Simulation summary

Q: What does SOGGA give for a (110) slab of Co3Zn (space group P4/mmm, no. 123) (7.1 Å thick)?
A: The specific surface energy is 2.56 J/m2.

Q: What does r2SCAN give for Y2Au2ZnHg2 (space group Cm, no. 8)?
A: The electronic density of states near the Fermi level (within about 0.4 eV) is 0.499 states/eV per atom and the excess enthalpy over a mechanical mixture of C2/m Y2Au2Zn3 and C2/m Y2Au2Hg3 is -4.474 meV atom⁻¹.

Q: What does PBEsol give for a (110) slab of thortveitite-type scandium pyrogermanate (space group C2/m, no. 12) (5.1 Å thick)?
A: The specific surface energy is 0.98 J/m2.

Task: estimate the r2SCAN result for a neutral Al vacancy (site 3 of 3) in La2Ag3GaAl4 (space group P-4m2) (30-atom cell).
Answer: mean outward relaxation of the nearest neighbours around the defect -0.164 Å and maximum host-atom displacement 0.234 Å

Q: What does PET-MAD-S 1.6 (machine-learned potential) give for a (100) slab of TiPt5 (space group Cmmm, no. 65) (3.9 Å thick)?
A: The specific surface energy is 2.26 J/m2.

Q: What does r2SCAN give for a (110) slab of Ti2Nb2CN3 (space group P4mm, no. 99) (6.5 Å thick)?
A: The specific surface energy is 1.42 J/m2.

Task: estimate the HISS+SOC result for a (010) slab of Mg2CdHgSe4 (space group Cm, no. 8) (10.7 Å thick).
Answer: calculated lowest direct bandgap 2.724 eV

Task: estimate the PET-OMat-S (machine-learned potential) result for La6RhSn2 (space group P-62m, no. 189) (remark: doubtful: it relaxed to a cell whose proportions differ from the given one's by over 8%).
Answer: volume per atom 31.5 Å3/atom

Q: What does PBEsol+SOC give for the (001) surface of NpB12 (space group Fm-3m) (7.4 Å film) (remark: doubtful)?
A: The electronic density of states near the Fermi level (within about 0.2 eV) is 0.567 states/eV per atom, the highest spin moment of any atom is 1.801 μ_B and the largest magnitude of the atomic orbital moment μL is 1.261 μ_B.

Task: estimate the HSE06 result for a neutral In vacancy (site 2 of 3) in In3Al2P5 (space group Cm) (30-atom cell) (remark: doubtful: the moment doesn't fit the electron count, so bands are partly filled on this k-mesh).
Answer: calculated largest gap near EF 1.259 eV, calculated energy of the lowest unoccupied state relative to the highest occupied state 0.000 eV, total spin moment ms of the cell 2 μ_B and highest spin moment of any atom 0.461 μ_B
As measured, In3Al2P5 (alloy, P63mc) has a band gap of 2.23 eV (nanostructure, 300 K, photoluminescence).

Task: estimate the HSE06 result for a (110) slab of VNi2Al (space group P4/mmm, no. 123) (9.3 Å thick) (remark: doubtful: it includes the strain energy of another functional's geometry).
Answer: specific surface energy 2.08 J/m2

Task: estimate the r2SCAN result for In3Se2 (space group Fdd2, no. 43) (remark: doubtful: it includes the strain energy of another functional's geometry).
Answer: formation energy -0.41 eV per atom

Task: estimate the rMS-RPBEl result for a (101) surface slab of CrAl4 (t_film ≈ 12 Å, surface ∥ parent {215}_tet, In replacing the outermost Al).
Answer: magnetic moment per atom 0.30 μ_B/atom

Q: What does PBEsol give for Ga24Al8AsN27P4 (space group P3m1, no. 156)?
A: The electronic density of states near the Fermi level (within about 0.4 eV) is 0.046 states/eV per atom.

Q: What does HSEsol give for a (001) slab of RhAl8 (space group I4/mmm, no. 139) (7.9 Å thick)?
A: The workfunction is 4.49 eV.

Q: What does MS-B86bl give for the point defect Ba(Ca) (14-fold site) in Ca2PdAu3In2 (space group P3m1, no. 156) (substitution level 1/8)?
A: The electronic density of states near the Fermi level (within about 0.4 eV) is 0.419 states/eV per atom.